1. Na$_{2}$(N$_{3}$)F [C2/c]: r2SCAN volume 13.0 Å³ per atom
2. Hg$_{2}$MoO$_{4}$ [P2/c]: r2SCAN+rVV10 volume 18.6 Å³ per atom
3. NaLi$_{2}$VO$_{4}$ [I-42m]: r2SCAN volume 11.3 Å³ per atom
4. Rb$_{2}$NaScCl$_{6}$ [Fm-3m]: r2SCAN+rVV10 volume 27.1 Å³ per atom
5. Ba$_{2}$Ni$_{3}$C$_{6}$ [P-3m1]: r2SCAN+rVV10 volume 14.9 Å³ per atom
6. CsNa$_{2}$Au$_{3}$Sb$_{2}$ [R-3m]: HSE06 volume 29.2 Å³ per atom
7. NaIO4 [Pnc2]: r2SCAN volume 12.7 Å³ per atom [experiment: NaIO4 (I41/a): volume 14.18 Å³/atom (diffraction)]
8. Cs2LiTlF6 [Fm-3m]: HSE06 volume 17.3 Å³ per atom
9. BaCuBi [P6$_{3}$/mmc]: HSE06 volume 31.1 Å³ per atom [experiment: volume 30.43 Å³/atom (diffraction)]
10. Fe$_{3}$Cr$_{2}$O$_{6}$ [P-1]: r2SCAN+U volume 10.4 Å³ per atom
11. Hg3Te2Br2 [I213]: r2SCAN volume 32.9 Å³ per atom [experiment: volume 31.01 Å³/atom (diffraction)]
12. ordered IrPSe$_{0.5}$S$_{0.5}$ [P2$_{1}$]: r2SCAN volume 15.9 Å³ per atom
13. NaSr$_{2}$ReH$_{6}$ [Fm-3m]: r2SCAN volume 12.1 Å³ per atom
14. Cs$_{3}$FeF$_{5}$ [C2/c]: r2SCAN+U volume 23.0 Å³ per atom
15. Ca$_{4}$NiPt$_{4}$Ag [Pmmm]: r2SCAN volume 20.8 Å³ per atom
16. MgZr$_{5}$V$_{4}$F$_{30}$ [P-1]: r2SCAN+U volume 16.4 Å³ per atom
17. ScCrF$_{5}$ [P2$_{1}$/m]: r2SCAN+U+rVV10 volume 14.6 Å³ per atom
18. AgAuF8 [C2/m]: PBE volume 16.1 Å³ per atom
19. RaMn$_{2}$Bi$_{2}$ [Pnma]: r2SCAN volume 32.0 Å³ per atom
20. Na3AsF6 [C2/m]: r2SCAN volume 14.3 Å³ per atom
21. Ba2SrBi2 [P-3m1]: r2SCAN+rVV10 volume 44.2 Å³ per atom
22. Li$_{3}$SbO$_{4}$ [P2/c]: HSE06 volume 9.4 Å³ per atom [experiment: volume 9.49 Å³/atom (293 K, diffraction)]
23. KMoF$_{5}$ [P4/mmm]: PBE volume 18.8 Å³ per atom
24. HoYO$_{3}$ [R32]: optB86b-vdW volume 14.4 Å³ per atom